{"compound": "ordered InP₀.₅As₀.₅", "space_group": "P4̄m2", "system": "under an applied pressure of 1 GPa", "method": "GW (G0W0 from PBE)", "calculated minimum vertical band gap [eV]": 0.707}
{"compound": "GeSnO₃", "space_group": "Amm2", "system": "constrained to the GeTiO₃ lattice", "method": "GGA-PBE", "calculated minimum vertical band gap [eV]": 3.124}
{"compound": "MgCdGeSiO6", "space_group": "R3", "system": "+3% biaxial strain in the (0001) plane", "method": "PBE0@PBE", "calculated minimum vertical band gap [eV]": 5.274}
{"compound": "ordered PbSnS₁.₅Se₀.₅", "space_group": "R3m", "system": "+5.4% shear deformation between [0001] and [11̄00]", "method": "HSE06", "calculated minimum vertical band gap [eV]": 0.722}
{"compound": "ZrSnO₄", "space_group": "P3̄m1", "system": "under biaxial strain of -1.5% in the (0001) plane", "method": "GW (G0W0 from PBE)", "calculated minimum vertical band gap [eV]": 4.075}
{"compound": "CaF₂", "space_group": "Pnma", "method": "GLLB-SC", "calculated minimum vertical band gap [eV]": 13.45, "observed": "CaF2 (fluorite, Fm-3m): smallest direct gap = 11.7 eV (single crystal, Γ15-Γ1 interband transition, above exciton peak, reflection spectra)"}
{"compound": "K2NiF4-type Ba₂SnO₄", "system": "+3% biaxial strain parallel to (110), zero out-of-plane strain", "method": "GGA-PBE", "calculated minimum vertical band gap [eV]": 2.697}
{"compound": "HfO₂", "space_group": "Pca2₁", "method": "GGA-PBE", "calculated minimum vertical band gap [eV]": 4.755, "observed": "HfO2 (monoclinic, P21/c): smallest direct gap = 5.61 eV (powder, 300 K, diffuse reflectance)"}
{"compound": "PbGeSi₄N₈", "space_group": "F4̄3m", "method": "GGA-PBEsol", "calculated minimum vertical band gap [eV]": 1.945}
{"compound": "GaAl₅N₆", "space_group": "P3m1", "method": "MS2", "calculated minimum vertical band gap [eV]": 3.656}
{"compound": "InGaAl2P4", "space_group": "R3m", "system": "-2% biaxial strain in the (0001) plane", "method": "vdW-DF2", "calculated minimum vertical band gap [eV]": 1.534}
{"compound": "Os2Si3", "space_group": "Pbcn", "system": "+3% biaxial strain in the (001) plane", "method": "GGA-PBEsol", "calculated minimum vertical band gap [eV]": 1.139, "observed": "unstrained Os2Si3 (orthorhombic, Pbcn): band gap = 2.3 eV"}